Calculated properties

Cu5AuAg2 (Immm)
functional: MACE-MPA-0 (machine-learned potential)
bulk modulus: 118 GPa

Nb3TiC2Sn2 (P3m1)
functional: PBEsol
volume: 15.3 Å³ per atom

H8NC3Cl (P21/c), -1.2% uniaxial strain along [010]
functional: r2SCAN
volume: 9.5 Å³ per atom
measured: unstrained H8NC3Cl (P21/c): volume 9.43 Å³/atom (293 K, diffraction)

AuFeTi4 (P4/mmm)
functional: SevenNet-0 (machine-learned potential)
formation energy: -0.35 eV per atom

PbCoMn2 (F-43m)
functional: r2SCAN
density of states within about 0.2 eV of the Fermi level: 0.205 states/eV per atom
mean Fermi velocity: 7.806 10⁵ m/s
spin polarisation near the Fermi level: 77.02 %
largest spin moment on one atom: 3.862 μB

V2MgCaO7 (C2)
functional: r²SCANh
calculated band gap: 4.46 eV

Cu2KCsC4 (P4/mmm), (001) plane strained biaxially by +0.5%
functional: HSE06
volume: 26.9 Å³ per atom

Sn3V2S10 (C2/m)
functional: r²SCAN+D3(BJ)
density of states within about 0.4 eV of the Fermi level: 0.451 states/eV per atom

Fe2La3O7 (I4/mmm)
functional: r2SCAN
density of states within about 0.4 eV of the Fermi level: 0.298 states/eV per atom
spin polarisation near the Fermi level: -70.65 %
largest spin moment on one atom: 3.634 μB

CS2 (P42/mnm), at 2 GPa
functional: LDA
mean electron effective mass: 0.64 electron masses

Ge2CdBi2 (I4/mmm)
functional: PBEsol+SOC
density of states within about 0.2 eV of the Fermi level: 0.450 states/eV per atom

Sn2Ti3Hf (P-3m1), P-3m1-ordered, unlike-pair fraction 43%
functional: rSCAN
remark: doubtful: it includes the strain energy of another functional's geometry
energy relative to the P-6m2 order: -5.936 meV/atom

chalcostibite CuSbS2 (Pnma), -2.4% uniaxial strain along [010]
functional: PBEsol
hole mass (harmonic mean over directions): 0.838 m_e
energy relative to the unstrained cell: 3.238 meV/atom
uniaxial stress, positive in tension: -2.105 GPa

V5Hf4 (I4/mmm)
functional: PET-OMat-S (machine-learned potential)
shear modulus (Hill average): 13.92 GPa
Young's modulus (Hill average): 40.10 GPa
elastic constant C11: 145.5 GPa
elastic constant C12: 93.14 GPa
elastic constant C13: 91.42 GPa
elastic constant C33: 162.8 GPa

Al3FeMn2 (P4/mmm)
functional: PBEsol+DMFT
largest lasting moment of a d shell in the paramagnet: 2.115 μB
largest instantaneous moment of a d shell: 2.660 μB

RhPrSi (P4/nmm)
functional: PBEsol
density: 7.906 g/cm³
mean distance to the nearest neighbour: 2.628 Å
lattice constant a: 4.038 Å
lattice constant c: 7.004 Å
mean distance from the Rh site to its 4 nearest neighbours: 2.426 Å

Pt3Sc2Ca (P4/mmm)
functional: MACE-MPA-0 (machine-learned potential)
volume: 19.1 Å³ per atom

C2H6Mg (P21/c)
functional: HSE06+D3(BJ)
mean electron effective mass: 0.44 electron masses

CdSnTe2 (P4/mmm), on the lattice of PbSnTe2
functional: PBEsol
calculated band gap: 0.00 eV

GaB3N2As2 (Pmm2)
functional: LDA
remark: doubtful: it relaxed to a cell whose proportions differ from the given one's by over 8%
volume: 13.7 Å³ per atom

Zn4Pt5Co (P4/mmm), (001) plane strained biaxially by -0.5%
functional: r2SCAN
net magnetic moment: 0.25 μB per atom

CdSe (R-3m)
functional: r²SCAN+D3(BJ)
hole mass (harmonic mean over directions): 0.293 m_e
shear modulus (Hill average): 12.10 GPa
Young's modulus (Hill average): 31.87 GPa
elastic constant C11: 73.80 GPa
elastic constant C12: 38.21 GPa
measured: CdSe (P63mc): hole mass 0.6 m_e (density-of-states), shear modulus 15 GPa (polycrystal, 298 K), Young's modulus 42 GPa

ZnCu2MgO4 (C2)
functional: r2SCAN
density: 5.361 g/cm³
mean distance to the nearest neighbour: 1.967 Å
lattice constant a: 7.431 Å
lattice constant b: 11.42 Å
lattice constant c: 5.532 Å
β of the conventional cell: 132.2 °

Ag3Ni4Co (P4mm)
functional: PET-OMat-S (machine-learned potential)
shear modulus (Hill average): 48.28 GPa
Young's modulus (Hill average): 129.5 GPa
Poisson's ratio (Hill average): 0.341
longitudinal speed of sound in a polycrystal: 4.578 km/s
transverse speed of sound in a polycrystal: 2.247 km/s
elastic Debye temperature: 316.3 K